DFT results

r2SCAN meta-GGA predicts that ordered Ga₀.₆In₀.₄Bi (space group I4̄m2) has a cell volume per atom of 34.6 Å³/atom.
DFT (PBEsol) predicts that AgBr₂Cs (space group R3̄m) has a cell volume per atom of 31.8 Å³/atom. As measured, AgBr2Cs (Cmcm) has a volume of 33.86 Å³/atom (diffraction).
HSEsol gives As₂CdMgP₂Sn₂ (space group P1) (-1.5% uniaxial strain along [100]) a cell volume per atom of 25.8 Å³/atom.
HSE06 hybrid DFT gives N₃TiVZr (space group Imm2) a cell volume per atom of 10.0 Å³/atom.
r2SCAN meta-GGA gives Ga4AlAs3Sb2 (space group R3m) a cell volume per atom of 25.2 Å³/atom.
PET-OMat-S (machine-learned potential) predicts that Ag₁₀InSn (space group C2/m) (+3% biaxial strain in the (001) plane) has a cell volume per atom of 18.9 Å³/atom.
DFT (PBEsol) predicts that Co₂NiPtRu₂ (space group P4/mmm) has a cell volume per atom of 12.3 Å³/atom.
MACE-MPA-0 (machine-learned potential) predicts that LiNa₂O₄P (space group I4̄2m) has a cell volume per atom of 12.8 Å³/atom.
rSCAN gives KNaPRb (space group P6₃mc) a cell volume per atom of 32.2 Å³/atom.
LAK gives Be₃HgS₂Se₂ (space group Pmm2) a cell volume per atom of 18.9 Å³/atom.
SevenNet-l3i5 (machine-learned potential) gives OsTa₂ (space group P3̄m1) a cell volume per atom of 16.9 Å³/atom.
MACE-MPA-0 (machine-learned potential) predicts that Al₂As₅B₂In (space group R3m) has a cell volume per atom of 21.0 Å³/atom.
rVV10 gives MoNb₂S₈Zr (space group P3m1) a cell volume per atom of 20.4 Å³/atom.
N12-SX gives AsAu₃KNa₂Sb (space group R3m) a cell volume per atom of 25.6 Å³/atom.
DFT (PBEsol) gives InNaS (space group Cmcm) a cell volume per atom of 24.6 Å³/atom.
HSE06 hybrid DFT gives Ca₃GaZn₂ (space group P4/mmm) (+0.5% biaxial strain in the (100) plane) a cell volume per atom of 25.5 Å³/atom.
MACE-MPA-0 (machine-learned potential) gives KMgNaS₄Si (space group I222) a cell volume per atom of 22.5 Å³/atom.
BEEF-vdW gives ordered Hf₀.₅Zr₀.₅B₂ (space group Pmmm) (1 + 1 superlattice) a cell volume per atom of 10.1 Å³/atom.
DFT (PBEsol) gives CuSe₂Y (space group C2/m) a cell volume per atom of 22.2 Å³/atom.
r2SCAN+SOC predicts that In3Ga2AsSb4 (space group R3m) has a cell volume per atom of 31.3 Å³/atom.
r2SCAN meta-GGA gives BIn₄NP₄ (space group Cm) a cell volume per atom of 20.3 Å³/atom.
OFR2 gives MgSe₃Zn₂ (space group P31m) a cell volume per atom of 23.4 Å³/atom.
DFT-LDA gives Zr3N4 (space group R-3m) a cell volume per atom of 11.9 Å³/atom. As measured, Zr3N4 (I-43d) has a volume of 10.94 Å³/atom (diffraction).
r2SCAN meta-GGA gives ClCsI₄K₄ (space group Immm) a cell volume per atom of 44.4 Å³/atom.